First-principles data

potassium tantalum oxide [Pm-3m] by AM05 => calculated min. direct gap 2.743 eV [measured: smallest direct gap 4.35 eV (single crystal, spectroscopic ellipsometry)]